DFT results

[PBEsol] CaZn2GaSi [I-4m2], in the CaZn2AlSi lattice: ab-plane electron-phonon resistivity at 300 K = 8.401 μΩ·cm, c-axis electron-phonon resistivity at 300 K = 83.14 μΩ·cm, EPC constant λ = 0.306, electron mean free path (EMFP) at 300 K = 15.03 nm
[SCAN] Ti3InN [Pm-3m], +4.5% [001] uniaxial strain: uniaxial tensile stress (negative in compression) = 1.930 GPa
[r2SCAN] Cs4BaSr3Bi4 [I-42m], -1.6% isotropic strain within the (001) plane: theoretical energy gap = 1.14 eV
[PBEsol] OsPSb [Pmn21]: shear sound speed (polycrystalline) = 3.314 km/s, θ_D from the mean sound velocity = 418.6 K
[PBEsol] MgLa2Ag [Fm-3m]: volume = 28.1 A^3/atom
[HSE12s] Hf3TiPd2 [P4mm], -2.4% isotropic strain within the (001) plane: theoretical energy gap = 0.00 eV
[r2SCAN] ZrNiSi4 [R-3m] (remark: doubtful: the average over energy may be far from the value at the Fermi level itself, and can even change the other way): electronic density of states near the Fermi level (within about 0.2 eV) = 0.261 states/eV per atom
[PBEsol] Nb2W2VC5 [P3m1]: volume = 10.5 A^3/atom
[PET-OMat-S (machine-learned potential)] anti-ReO3 copper nitride, +0.75% isotropic strain within the (001) plane (remark: without LO-TO splitting): top zone-centre optical mode = 654 cm-1; vs measured: Cu3N (cubic anti-ReO3, Pm-3m): highest zone-centre phonon 629.1 cm⁻¹ (film, FTIR reflectivity and transmissivity)
[MACE-MPA-0 (machine-learned potential)] Zr4CoPd [P4/mmm] (remark: without LO-TO splitting): top zone-centre optical mode = 210 cm-1
[HSE06+D3] ZrTiS6 [Pm]: highest phonon frequency at q = 0 for the cell used in the calculation = 595.1 cm-1, formation energy referenced to the P21/m phases of ZrS3 and TiS3 = 18.06 meV atom⁻¹
[EAM (force field)] Au2Ag3 [R-3m]: elastic modulus C44 = 27.28 GPa, VRH Poisson's ratio = 0.376, longitudinal sound velocity v_l (polycrystalline) = 3.427 km/s, shear sound speed (polycrystalline) = 1.528 km/s, θ_D from the mean sound velocity = 200.3 K
[PBEsol] AlB2-type yttrium disilicide, -0.8% [0001] uniaxial strain (remark: without LO-TO splitting): top zone-centre optical mode = 413 cm-1
[PBEsol] TiZrIn [I4mm] (remark: without LO-TO splitting): top zone-centre optical mode = 234 cm-1
[rev-vdW-DF2] hafnium disulfide [R-3m], -1% [0001] uniaxial strain: total energy per atom referenced to zero strain = 0.356 meV atom⁻¹, uniaxial tensile stress (negative in compression) = -0.369 GPa
[PBEsol] zinc hexafluorotitanate [C2/m]: volumetric mass density = 3.354 g/cc, mean nearest-neighbour distance = 1.887 Å, cell parameter a = 9.326 Å, cell parameter along the b axis = 5.487 Å, lattice angle β of the conventional cell = 125.3 degrees, average Zn-site bond length (6 nearest neighbors) = 2.015 Å